First-principles data

orthorhombic silver telluride AgTe (Pnma, no. 62) was studied in r2SCAN+D3, where its theoretical band gap equals 0.55 eV. Measurements on it find a band gap of 0.73 eV (orthorhombic). orthorhombic Ta₃N₅ (at the r2SCAN geometry) was studied in mBJ, where its theoretical band gap equals 2.21 eV. Within PBE+D3, MnAl2O4 spinel (Fd-3m) (remark: D3 may have made this false) is found to have a modulus of elasticity in shear (isotropic) of 74.6 GPa, an E (polycrystalline average) of 197 GPa, an isotropic Poisson's ratio of 0.324, a C11 of 262 GPa, a C12 of 150 GPa and a C13 of 150 GPa. When it is measured, the shear modulus is 88.7 GPa (single crystal, Brillouin scattering), the C11 is 271.3 GPa (single crystal, Brillouin scattering) and the C12 is 164.8 GPa (single crystal, Brillouin scattering). cubic ZnTe was studied in LDA, where its formation energy from the elements equals -0.40 eV atom⁻¹. In experiments on ZnTe (F-43m), the formation enthalpy is -119.2 kJ/mol (experimental value from handbooks).